DFT-PBE run on In2Al2AsPSb2 in Pmm2 (remark: doubtful: the gap is so narrow that the bands may be crossed or inverted) finished: calculated minimum direct band gap = 0.116 eV
DFT-r2SCAN run on InBP2 in #160 finished: calculated minimum direct band gap = 0.387 eV
DFT-PBE run on Cu-Hg compound Cu5Hg in #156 finished: density = 10.18 g cm⁻³, mean nearest-neighbor separation = 2.573 Å, a = 2.769 Å, c lattice constant = 25.45 Å, mean bond length between the Cu site and its 12 nearest neighbours = 2.690 Å
DFT-PBE run on Mg-Ta-Hg compound MgTaHg6 in #187 finished: mean atomic volume = 21.5 Å³ per atom
DFT (LDA) run on Ge3Si3N8 in #44, +1.5% biaxial strain in the (001) plane (remark: without LO-TO splitting) finished: ω_max(Γ) = 900 cm-1
Tersoff (force field) run on wurtzite GaAs in #186, +1.5% biaxial strain in the (0001) plane finished: strain-induced change in total energy = 4.221 meV/atom, mean in-plane stress σ∥ (positive = tensile) = 1.964 GPa
DFT-PBEsol run on Nb-W-Ga compound NbW2Ga6 in #21 finished: density = 10.54 g cm⁻³, mean nearest-neighbor separation = 2.615 Å, a = 4.895 Å, b-axis length = 8.446 Å, c lattice constant = 6.695 Å, mean bond length between the Ga site and its 10 nearest neighbours = 2.751 Å
DFT-PBE run on Zr4CSb4 in #139 (remark: doubtful: it includes the strain energy of another functional's geometry) finished: E_f = 0.00 eV per atom
PET-OMat-S (machine-learned potential) run on SnPb4S3Te2 in #107 finished: E_f = -0.44 eV per atom
DFT-PBEsol run on lanthanum bismuth aluminum oxide (LaBiAl2O6) in #125 finished: CBM effective mass = 0.59 m_0
r2SCAN+D3(BJ) run on K2ClBr in #166, -0.5% biaxial strain in the (0001) plane finished: strain-induced change in total energy = 0.184 meV/atom, mean in-plane stress σ∥ (positive = tensile) = -0.123 GPa
DFT-PBEsol run on WRuIrCo in Pmmm, +1.5% uniaxial strain along [100] (remark: without LO-TO splitting) finished: ω_max(Γ) = 220 cm-1
DFT-PBE run on Sn3SiGe4 in #156, -1% biaxial strain in the (11-20) plane finished: frequency of the lowest Γ-point optical mode (negative values denote imaginary frequencies) = 29.30 cm-1
DFT-PBEsol run on Pb2SeTe in P4mm finished: mean atomic volume = 31.3 Å³ per atom
DFT-PBEsol run on zinc-blende CdS in F-43m finished: mean atomic volume = 24.8 Å³ per atom [experiment: volume 24.81 Å³/atom (diffraction)]
BKS (force field) run on α-quartz SiO2 in P3121 finished: structural energy difference relative to the P6222 form = -11.43 meV/atom
rev-vdW-DF2 run on Ge2Ga2Te5 in #164, +2.4% biaxial strain in the (0001) plane (remark: doubtful) finished: D(E) averaged from about 0.2 eV below to about 0.2 eV above EF = 0.420 states/eV per atom, strain-induced change in total energy = 7.268 meV/atom
DFT-PBEsol run on InAlAsSb in #25 (remark: without LO-TO splitting) finished: ω_max(Γ) = 323 cm-1
DFT-r2SCAN run on sodium cobalt tantalum oxide (NaCoTaO4) in #95 finished: maximum site-projected spin moment = 2.670 Bohr magnetons
DFT-PBE run on lead cadmium chloride (Pb2CdCl6) in #139 (remark: without LO-TO splitting) finished: ω_max(Γ) = 234 cm-1
DFT-PBEsol run on AgPd2FeO4 in C2/m, -3% biaxial strain in the (001) plane finished: D(E) averaged from about 0.2 eV below to about 0.2 eV above EF = 0.611 states/eV per atom, spin polarisation of the electronic states near the Fermi level = -20.87 %, maximum site-projected spin moment = 1.675 Bohr magnetons, mean in-plane stress σ∥ (positive = tensile) = -9.009 GPa
DFT-PBEsol run on tantalum tungsten arsenide (TaWAs2) in #25, -1.5% uniaxial strain along [001] finished: first-shell Ta bond distance (max.) = 2.581 Å, avg. transverse strain εT = 0.408 %
DFT-r2SCAN run on marcasite-type RuP2 in Pnnm finished: mean atomic volume = 14.6 Å³ per atom [experiment: volume 14.42 Å³/atom (diffraction)]
DFT-PBEsol run on antifluorite OsK2Br6, -1% uniaxial strain along [001] finished: mean atomic volume = 29.5 Å³ per atom [experiment: unstrained OsK2Br6 (Fm-3m): volume 30.35 Å³/atom (diffraction)]
DFT-r2SCAN run on magnesium zinc aluminum oxide (MgZnAl4O8) in #216 (remark: doubtful) finished: harmonic mean of the directional hole effective masses = 1.132 m_0
PET-OMat-S (machine-learned potential) run on Sb4Ga3AlN8 in #156 (remark: without LO-TO splitting) finished: ω_max(Γ) = 671 cm-1
HSE06@PBE run on HfSi4C5 in P3m1 finished: calculated minimum direct band gap = 2.195 eV
HSE06@PBE run on GaAlAsSb in R3m, +2% biaxial strain in the (10-10) plane finished: calculated minimum direct band gap = 0.720 eV
DFT-PBEsol run on GaSe, sheet (remark: without LO-TO splitting) finished: ω_max(Γ) = 313 cm-1
DFT-PBEsol run on Zr2AsO in #166, at 7.5 GPa finished: a = 3.448 Å, c lattice constant = 17.45 Å, density = 7.583 g cm⁻³, mean nearest-neighbor separation = 2.382 Å
PET-OMat-S (machine-learned potential) run on hexagonal Pd2Ge in #189, +3% biaxial strain in the (10-10) plane finished: mean atomic volume = 15.7 Å³ per atom
Stillinger-Weber (force field) run on HgCdSSe in #25 finished: mean atomic volume = 26.4 Å³ per atom